DFT results

HSEsol gives Be (P63/mmc) an elastic constant C33 of 405 GPa, an elastic constant C44 of 182 GPa and an elastic constant C66 of 150 GPa. In experiments on Be (P63/mmc), the C33 is 336.4 GPa (hcp, single crystal), the C44 is 162.5 GPa (hcp, single crystal, 298 K) and the C66 is 132.8 GPa (hcp, 300 K). MS2 predicts that 1T-PtS₂ (P3̄m1, trigonal) has a volume of 21.3 Å³/atom. In the lab, it shows a volume of 18.26 Å³/atom (diffraction). HISS gives 1T-ZrS₂ (on the r2SCAN+rVV10 structure) a calculated least direct gap of 2.86 eV. HSE predicts that cubic BaSnO₃ has a Debye temperature of 516 K. Measurements on it find a Debye temperature of 497 K (single crystal, calorimetric, flux-grown, undoped). vdW-DF-cx gives L21 Co₂FeGa a spin moment of Co of 1.20 μB and a spin moment of Fe of 2.76 μB. r2SCANh gives K₂SO₄ (Pnma, orthorhombic) a calculated band gap of 7.22 eV. GGA-PBEsol gives Ta₄AlC₃ MAX phase (remark: without LO-TO splitting) a highest zone-center phonon of 726 cm-1. In the lab, it shows a highest zone-centre phonon of 685 cm⁻¹ (α, highest Raman-active mode, E1g, Raman spectroscopy). r2SCAN, at 300 K with vibrations gives alpha-CaF₂ a volume of 13.7 Å³/atom. Measurements on it find a volume of 13.59 Å³/atom (diffraction). revPBE gives rhombohedral Cs₄PbBr₆ (remark: the highest of several in any direction) a LO phonon at Γ of 112 cm⁻¹. vdW-DF2 predicts that VCo₃ (P6₃/mmc, hexagonal) has a magnetic moment of 0.00 μB/atom. AM05 predicts that rocksalt SrTe (Fm3̄m, cubic) has a bulk modulus of 34 GPa. In experiments on SrTe (Fm-3m), the bulk modulus is 39.5 GPa (powder). BEEF-vdW gives hexagonal P₄O₁₀ a lattice constant a of 10.381 Å and a lattice constant c of 13.843 Å. Experimentally, it has a = 10.31, c = 13.3 Å (M-P2O5 (molecular lattice, P4O10 molecules), single crystal, X-ray diffraction).